K2BaS12O12 (P2/c): calculated and measured properties

Volume
- calculated, DFT (r2SCAN): 20.28 Å³/atom
- measured: 19.73 Å³/atom (diffraction)
- measured: 19.64 Å³/atom (diffraction)